First-principles data

compound  symmetry  case  theory  V/N [Å³/atom]  measured
LiMnO2  P-1  -  DFT-PBE  9.5  LiMnO2 (Pmmn): volume 9.23 Å³/atom (diffraction)
TiWO5  I4mm  -  DFT (LDA)  17.0  -
ZrNbCSi  R3m  -  DFT-PBE  15.1  -
Al6N5P  P-6m2  -  PET-OMat-S+D3(BJ) (machine-learned potential)  16.6  -
InGa3Se3S  No. 156  (0001) biaxial strain, ε = +1%  vdW-DF-cx  25.4  -
MnRhAsBi  No. 156  -  PET-OMat-S (machine-learned potential)  19.6  -
AgPd6AuSn4  No. 164  P = 6 GPa  DFT-PBE  17.1  -
La2NiSiS6  No. 123  P = 5 GPa  DFT-r2SCAN  18.4  -
Zn3InAlO6  No. 160  (0001) biaxial strain, ε = +1%  PET-OMat-S (machine-learned potential)  12.1  -
Li  Fm-3m  +3% biaxial strain in the (111) plane  PW91  21.3  unstrained Li (Fm-3m): volume 21.35 Å³/atom (diffraction)
tantalum diselenide (TaSe2)  No. 194  -  r2SCAN+rVV10  22.4  volume 21.58 Å³/atom (diffraction)
AlB5N6  No. 155  -  GFN1-xTB (tight binding)  10.2  -